Computed values

VPbO2 (#166) ([11-20] axis strained uniaxially by -1%) was studied in optB88-vdW, where its magnetic moment equals 0.4 μB per atom.
TaCu (#187) was studied in HSE06, where its bulk modulus equals 159 GPa.
NbAu5 (#65) was studied in MACE-MPA-0 (machine-learned potential) (remark: doubtful: it relaxed to a cell whose proportions differ from the given one's by over 8%; without LO-TO splitting), where its highest zone-center phonon equals 146 cm⁻¹.
Within MACE-MPA-0 (machine-learned potential), Mg2CdZnSe4 (#8) (under biaxial strain of -0.8% in the (001) plane) is found to have an energy relative to the unstrained cell of 0.728 meV/atom and a mean in-plane stress, positive in tension of -0.542 GPa.
Within PBEsol, 27R-SiC (R3m) (-2% uniaxial strain along [0001]) (remark: without LO-TO splitting) is found to have a highest zone-center phonon of 969 cm⁻¹. Measurements on unstrained SiC (3-layer polytype, F-43m) find a highest zone-centre phonon of 795 cm⁻¹ (Raman).
Within r2SCAN, Co2SbAsO2 (#4) is found to have a formation energy of -0.6 eV per atom.
Zn2GeO4 (Imma) was studied in PBEsol (remark: doubtful), where its static dielectric constant equals 13. In the lab, Zn2GeO4 (R-3) shows a static permittivity of 7.02 (polycrystal, infrared dispersion analysis).
Within r2SCAN, LiFeHf2O6 (#146) (with the lattice vectors of LiFeTi2O6) is found to have a magnetic moment of 0.5 μB per atom.
Within r2SCAN, rocksalt SrSe (under biaxial strain of -1.2% in the (001) plane) is found to have a volume of 30 Å³ per atom. Measurements on unstrained SrSe (Fm-3m) find a volume of 30.23 Å³/atom (diffraction).
Within PET-MAD-S 1.6 (machine-learned potential), AuPt3 (#47) is found to have a volume of 16 Å³ per atom.
Within LDA, alpha-Li2O ([111] axis strained uniaxially by +3%) is found to have an electron effective mass of 0.50 electron masses.
Within AM05, Ba2Al7Ge (#115) is found to have a formation energy of -0.3 eV per atom.
Hf2TiSe4Te2 (#156) was studied in LDA (remark: doubtful: it includes the strain energy of another functional's geometry), where its formation energy equals -1.1 eV per atom.
La6As3P (#8) ([100] axis strained uniaxially by +1%) was studied in PBEsol (remark: without LO-TO splitting), where its highest zone-center phonon equals 252 cm⁻¹.
Rb2KTlI4 (P2/m) (+1.2% uniaxial strain along [100]) was studied in r2SCAN, where its longest distance from Tl to its first shell of neighbours equals 3.569 Å and its mean transverse strain equals -0.430 %.
Within r2SCAN, YAlSi2 (P-3m1) is found to have a volume of 20 Å³ per atom.